First-principles data

With EAM (force field), we obtain for Fe2CoAu (Pmmm) (remark: doubtful: it relaxed to a cell whose proportions differ from the given one's by over 8%; without LO-TO splitting) a highest zone-center phonon frequency of 244 cm⁻¹.

With r2SCAN, we obtain for a Sb dopant on a S site (SbS) (6-fold site) in AgScS₂ (R3m) (substituted fraction x = 1/14) a net spin moment of the cell of 1.001 μB and a largest spin moment on one atom of 0.198 μB.

Calculations on NiFe (C2/m) with LDA yield a net magnetic moment of 1.6 μB per atom. Measurements on Fe0.5Ni0.5 (alloy, Fm-3m) find a saturation moment per atom of 1.69 μB (experimental value quoted from Swartzendruber et al.).

Calculations on Al₃Ni(1 1 1) surface (Pm-3m) (8.9 Å thick film) with r²SCAN+rVV10 (remark: doubtful) yield a density of states within about 0.2 eV of the Fermi level of 0.411 states/eV per atom.